First-principles data

Compound  Symmetry  Theory  Result  experiment
rhombohedral calcium orthotellurate (Ca3TeO6)  R-3  DFT-r2SCAN  crystallographic density Dx 4.06 g cm⁻³; energy of cohesion 5.18 eV per atom  -
monoclinic NaBa2Sn2As4 (sodium barium tin arsenide)  C2/m  DFT-r2SCAN  enthalpy of formation -0.71 eV per atom  -
trigonal Eu2IF3  P-3m1  DFT-r2SCAN  enthalpy of formation -3.53 eV per atom  -
orthorhombic VCrB (vanadium chromium boride)  Cmcm  DFT-r2SCAN  maximum on-site magnetic moment 1.85 μB; Js 0.00 T; magnitude of the spin polarisation P at the Fermi energy 0.0 %; energy of the lowest non-ferromagnetic order relative to the ferromagnetic state -55 meV per magnetic atom  -
tetragonal CsLaTe4 (cesium lanthanum telluride)  P4/nbm  DFT-PBE  V/N 40.4 Å³ per atom  -
CsLi2TlCl4  P4/mcc  r2SCAN+rVV10  magnetic moment 0.00 μB/atom  -
monoclinic Fr3AlCl6 (francium aluminum chloride)  P21/c  r2SCAN+rVV10  V/N 34.3 Å³ per atom  -
MnVF4  P2  r2SCAN+U  enthalpy of formation -2.95 eV per atom  -
cubic Y2Mn2O7 (yttrium manganese oxide)  Fd-3m  r2SCAN+U  enthalpy of formation -2.91 eV per atom  -
orthorhombic MnFeBeB (manganese iron beryllium boride)  Pmc21  DFT-r2SCAN  enthalpy of formation -0.25 eV per atom  -
tetragonal rubidium tetrafluoroborate (RbBF4)  I-4  DFT-r2SCAN  enthalpy of formation -3.23 eV per atom  RbBF4 (Pnma): formation enthalpy -1880 kJ/mol, or -3.247 eV/atom (298.15 K, National Bureau of Standards critical evaluation of thermochemical measurements)
Cu3O4  C2/m  DFT-r2SCAN  enthalpy of formation -0.62 eV per atom  -
CsNa3Th2F12  R3  DFT-r2SCAN  crystallographic density Dx 5.03 g cm⁻³; energy relative to competing phases 33 meV per atom  -
Zn2SnGeN4  P-42m  DFT-r2SCAN  V/N 12.3 Å³ per atom  -
ZnFeO3  R3  r2SCAN+U  enthalpy of formation -1.43 eV per atom  -
tetragonal Ba4MgO5 (barium magnesium oxide)  I4/m  r2SCAN+U  V/N 18.8 Å³ per atom  -
triclinic BaThTi2O6 (barium thorium titanium oxide)  P-1  r2SCAN+U  enthalpy of formation -3.48 eV per atom  -
NaNiIO6  P312  r2SCAN+U  enthalpy of formation -0.84 eV per atom  -
monoclinic Ni3GeBiS2  C2/m  r2SCAN+rVV10  magnetic moment 0.00 μB/atom  -
tetragonal RbMnSb (rubidium manganese antimonide)  P4/nmm  r2SCAN+rVV10  bulk modulus 25 GPa  -
hexagonal K2HfS3 (potassium hafnium sulfide)  P63/mcm  DFT-r2SCAN  crystallographic density Dx 3.91 g cm⁻³; energy of cohesion 4.54 eV per atom  -
monoclinic HfGeF8  C2/c  r2SCAN+rVV10  V/N 13.1 Å³ per atom  -
Li7Ge2AsO10  C2/m  DFT-r2SCAN  magnetic moment 0.00 μB/atom  -
monoclinic BaMn3O6 (barium manganese oxide)  C2/m  DFT-r2SCAN  crystallographic density Dx 5.75 g cm⁻³; energy relative to competing phases 42 meV per atom; energy of cohesion 5.18 eV per atom; total density of states (TDOS) at EF 0.15 per eV per atom  -